Calculated properties

Task: estimate the DD-r²SCANH+SOC result for LiRhS2 in No. 164 (applied [0001]–[1-100] shear of +4.5%).
Answer: calculated smallest direct gap 1.920 eV

Q: What does rSCAN give for O2SScY in No. 99?
A: The calculated smallest direct gap is 3.678 eV.

Q: What does vdW-DF-C09 give for Au2LuO6Sc in No. 10 (with the lattice vectors of ScGaAu2O6)?
A: The calculated smallest direct gap is 0.877 eV.

Q: What does DD-r²SCANH give for MgNa2Se4Ti in No. 82 (external pressure of 1 GPa)?
A: The calculated smallest direct gap is 3.934 eV.

Q: What does r2SCAN meta-GGA give for Cs2FBr in R-3m?
A: The calculated smallest direct gap is 4.957 eV.

Q: What does HSE06 hybrid DFT give for Sr2CdO3 in I4/mmm?
A: The calculated smallest direct gap is 3.188 eV.

Experimentally, CaSiN2 (Pbca) has an optical gap of 4.5 eV (at an unstated temperature, by diffuse reflectance).
Q: What does HSE06 hybrid DFT give for calcium silicon nitride (CaSiN2) in No. 122?
A: The calculated smallest direct gap is 5.577 eV.

Experiment gives InS (orthorhombic, Pnnm) a smallest direct gap of 2.58 eV (single crystal, 10 K, optical absorption).
Q: What does r²SCAN+D3(BJ) give for indium monosulfide (InS) in No. 42?
A: The calculated smallest direct gap is 1.314 eV.

Task: estimate the AM05 result for KRbMgZn2Se4 in Cm.
Answer: calculated smallest direct gap 1.995 eV

Task: estimate the HSE06 hybrid DFT result for In3P2Sb in Imm2 (on the lattice of In3P2As).
Answer: calculated smallest direct gap 1.002 eV

Q: What does HSE06 hybrid DFT give for AgTeTl in No. 62 (biaxially strained by -0.8% in the (001) plane)?
A: The calculated smallest direct gap is 1.194 eV, the energy relative to the unstrained cell is 0.391 meV/atom and the mean in-plane stress, positive in tension is -0.275 GPa.

Measurements on unstrained Cu2S4SiSr (P31) find a smallest direct gap of 3.4 eV (powder, diffuse reflectance).
Task: estimate the HSE06 hybrid DFT result for Cu2S4SiSr in No. 121 (biaxially strained by +3.6% in the (001) plane).
Answer: calculated smallest direct gap 2.325 eV, energy relative to the unstrained cell 12.09 meV/atom and mean in-plane stress, positive in tension 2.840 GPa

Q: What does HSE06 hybrid DFT give for Cd2S2Se3Zn3 in No. 160 (biaxially strained by -2% in the (11-20) plane)?
A: The calculated smallest direct gap is 1.770 eV, the energy relative to the unstrained cell is 6.472 meV/atom and the mean in-plane stress, positive in tension is -2.155 GPa.

Q: What does SCAN give for SnSiO4 in Cmmm (+1% uniaxial strain along [001])?
A: The calculated smallest direct gap is 2.895 eV.

Task: estimate the HSE06 hybrid DFT result for Au2SbAsS4 in P1 (-2% biaxial strain in the (010) plane).
Answer: calculated smallest direct gap 2.281 eV

Q: What does HSE06 hybrid DFT give for Al5P3Sb2 in R3m (-3% biaxial strain in the (10-10) plane)?
A: The calculated smallest direct gap is 0.881 eV, the energy relative to the unstrained cell is 20.93 meV/atom and the mean in-plane stress, positive in tension is -4.830 GPa.

Task: estimate the HSE06 hybrid DFT result for Cs2O4PTl in No. 44.
Answer: calculated smallest direct gap 5.063 eV

Task: estimate the HSE06 hybrid DFT result for CsLi2NaTe2 in No. 99.
Answer: calculated smallest direct gap 2.608 eV and hole mass (harmonic mean over directions) 0.731 m_e

Q: What does HSEsol give for Al5AsSb4 in No. 44 (with the lattice vectors of Ga5AsSb4)?
A: The calculated smallest direct gap is 1.488 eV.

Q: What does DD-PBE0+SOC give for Au2CdS4Si in No. 31?
A: The calculated smallest direct gap is 2.656 eV.

Q: What does DSH give for BrHORb2 in No. 11 (under uniaxial strain of +0.5% in the [001] direction)?
A: The calculated smallest direct gap is 7.549 eV.

Q: What does DFT (PBEsol) give for zirconium germanate (ZrGeO4) in No. 65 (external pressure of 6 GPa)?
A: The calculated smallest direct gap is 1.446 eV.

Q: What does r²SCAN0 give for GeO8TiZr2 in No. 21?
A: The calculated smallest direct gap is 5.668 eV.

Q: What does r2SCAN meta-GGA give for As3GaIn2 in No. 36?
A: The calculated smallest direct gap is 0.232 eV.